Calculated properties

When SnO (P4/nmm) is measured, the band gap is 0.7 eV (indirect, approximate).
Task: estimate the HSE06 result for monoclinic tin oxide SnO (P2$_{1}$/c).
Answer: theoretical VBM–CBM gap 1.94 eV

Task: estimate the r2SCAN+U result for monoclinic nickel manganese fluoride Ni$_{2}$Mn$_{3}$F$_{10}$ (C2/m).
Answer: formation energy from the elements -2.69 eV atom⁻¹

Task: estimate the r2SCAN+rVV10 result for monoclinic Y$_{3}$SbSe$_{6}$ (P2$_{1}$/m).
Answer: volume 29.0 Å³/atom

Task: estimate the HSE06 result for trigonal LuGeTaO$_{6}$ (P312).
Answer: volume 11.9 Å³/atom

Q: What does PBE give for UFe4Al8 (I4/mmm)?
A: The magnetization M is 0.25 μB/atom.

Task: estimate the r2SCAN result for orthorhombic intermetallic CsRbAu$_{2}$ (Amm2).
Answer: formation energy from the elements -0.34 eV atom⁻¹

Task: estimate the r2SCAN+rVV10 result for cubic MoSI (F$\bar{4}$3m).
Answer: hole effective mass in the heaviest direction 5.69 mₑ, hole density-of-states effective mass 9.79 mₑ, VB1–VB2 splitting at the VBM 0.00 eV and closest approach in energy of the top valence band to the next lower band around the VBM 0.00 eV

Q: What does HSE06 give for triclinic Li$_{5}$O(BO$_{3}$) (P1)?
A: The theoretical minimum direct energy gap is 6.15 eV.

Task: estimate the r2SCAN result for cubic aluminum silicide AlSi (F$\bar{4}$3m).
Answer: magnetization M 0.00 μB/atom

Task: estimate the r2SCAN result for Cs2Li3GaO4 (Ibam).
Answer: volume 14.9 Å³/atom

Q: What does r2SCAN+U give for cubic chromium oxide Cr$_{2}$O$_{5}$ (I2$_{1}$3)?
A: The theoretical VBM–CBM gap is 0.00 eV.

In experiments on Rb2PaF7 (C2/c), the volume is 16.35 Å³/atom (100 K, diffraction).
Q: What does r2SCAN+rVV10 give for monoclinic rubidium protactinium fluoride Rb$_{2}$PaF$_{7}$ (C2/c)?
A: The volume is 16.1 Å³/atom.